First-principles data

Formula & Symmetry & System & Functional & Remark & Result & expt. \\
\hline
SnPb₆AlZr₁₀ & P-31m, No. 162 & uniaxial strain ε = +0.75% along [11-20] & r2SCAN & - & electronic DOS in a window of about ±0.4 eV centered on the Fermi energy 0.573 states/eV per atom; energy relative to the unstrained structure 0.650 meV per atom; axial stress under uniaxial loading (tensile positive) 1.223 GPa & - \\
niobium mononitride & Fm-3m, No. 225 & - & PBEsol & - & calculated density 8.449 g/cm3; mean NN distance 2.190 Å; lattice parameter along the a axis 4.380 Å; average nearest-neighbor distance at the 6-coordinate Nb site 2.190 Å & density 8.41 g/cm³ (fcc, from lattice parameter), a = 4.4 Å (fcc) \\
ScAuO₂ & R-3m, No. 166 & - & r2SCAN & - & computed smallest direct gap 2.354 eV & - \\
PZT 50/50 & P4/mmm, No. 123 & using the Ba₂ZrTiO₆ cell parameters & PBE & - & computed smallest direct gap 1.663 eV & - \\
ZnCd₂PbSe₄ & P3m1, No. 156 & P = 6 GPa & PBE & - & average volume per atom 27.0 Å3/atom & - \\
W₂NbTa₂C₅ & C2/m, No. 12 & - & PBEsol & - & electronic DOS in a window of about ±0.2 eV centered on the Fermi energy 0.393 states/eV per atom & - \\
SnHfSr₂O₆ & I4/m, No. 87 & - & PBE & - & computed smallest direct gap 4.229 eV & - \\
Li3Bi & P63/mmc & -2.4% uniaxial strain along [0001] & PBE+D3 & - & effective mass of electrons 0.27 m₀ & - \\
NbZrSi₂ & Immm, No. 71 & - & PBEsol & - & electronic DOS in a window of about ±0.2 eV centered on the Fermi energy 0.452 states/eV per atom; mean Fermi speed 6.054 10⁵ m/s & - \\
orthorhombic lanthanum chromium oxide & - & ferromagnetic (001) sheets with alternating magnetization & PBEsol+U & - & net magnetization 0.00 μB/atom & - \\
Sn₃C₂Ge & P3m1, No. 156 & - & PET-OMAD-S (machine-learned potential) & - & lowest q = 0 optical phonon frequency ν_opt (minus sign if imaginary) 20.21 1/cm & - \\
Ga₆RbCs & Cm, No. 8 & - & SevenNet-l3i5 (machine-learned potential) & - & ΔE_f -0.16 eV per atom & - \\
rock-salt strontia & - & - & PBE+D3 & doubtful; without LO-TO splitting & highest Γ-point phonon frequency 204 1/cm & highest zone-centre phonon 224 cm⁻¹ \\
GaSc₅Y₂N₈ & P4/mmm, No. 123 & (001)-plane biaxial strain: +1% & HSE06 & - & computed E_g 1.14 eV & - \\
NiCo₂Fe₂ & I4mm, No. 107 & - & PBEsol & - & average volume per atom 10.8 Å3/atom & - \\
wurtzite CdSe & P63mc & - & Stillinger-Weber (force field) & - & elastic tensor component C44 28.93 GPa & C44 13.2 GPa (at room temperature, on a single crystal) \\
beta-indium monoselenide & - & - & PBEsol+D3(BJ) & - & computed E_g 0.26 eV & band gap 1.34 eV (as the energy of the lowest free exciton, at 17 K, by optical absorption, on a single crystal) \\
HfSb & Pm-3m & - & PBEsol & - & average volume per atom 21.5 Å3/atom & - \\
HfP2S6 & Fdd2 & - & MACE-MPA-0 (machine-learned potential) & - & ΔE_f -0.70 eV per atom & - \\
FeCoPdNi & Pmmm & - & MACE-MPA-0 (machine-learned potential) & without LO-TO splitting & highest Γ-point phonon frequency 235 1/cm & - \\
aluminum diboride & P6/mmm, No. 191 & - & WC & - & computed E_g 0.00 eV & - \\
InScN₂ & R-3m, No. 166 & uniaxial strain ε = -0.75% along [0001] & LDA & - & computed smallest direct gap 2.732 eV & - \\
ZrSi₄GeN₈ & I-4, No. 82 & +1.6% (001) biaxial strain, out-of-plane dimension fixed & PBE & - & effective mass of electrons 0.42 m₀ & - \\
ScInO3 & R3c & -4.5% biaxial strain in the (0001) plane & PBE & without LO-TO splitting & highest Γ-point phonon frequency 664 1/cm & - \\
OsVLi₂O₆ & R3, No. 146 & - & PBEsol & - & electronic DOS in a window of about ±0.2 eV centered on the Fermi energy 0.551 states/eV per atom & - \\
FeRuBi₂O₆ & R3, No. 146 & (0001)-plane biaxial strain: -1% & PBEsol & - & out-of-plane strain normal to (0001) 1.905 % & - \\
CuNaClI & R3m, No. 160 & P = 2 GPa & PBE & - & calculated density 4.054 g/cm3; mean NN distance 2.493 Å; average nearest-neighbor distance at the 6-coordinate Cu site 2.796 Å & - \\
PtSnS₄ & C2/m, No. 12 & (001)-plane biaxial strain: -1.5% & optB88-vdW & doubtful & directional harmonic mean hole mass ⟨1/m_h*⟩⁻¹ 0.572 m₀ & - \\
NbTi₂N₃ & I4/mmm, No. 139 & (001)-plane biaxial strain: +2.25% & PBEsol & - & average volume per atom 10.1 Å3/atom & - \\
GeSSe & - & sheet & HSE06 & - & VBM depth below vacuum 6.08 eV & - \\
PtSSe & - & 2D sheet, biaxially strained in plane by +2% & LDA & - & electron affinity 4.74 eV & - \\
Ga₄TeSe₃ & P3m1, No. 156 & - & PBE+D3(BJ) & - & elastic tensor component C13 12.22 GPa; elastic tensor component C33 35.80 GPa; elastic tensor component C44 10.62 GPa; Poisson's ratio (Hill) 0.246 & - \\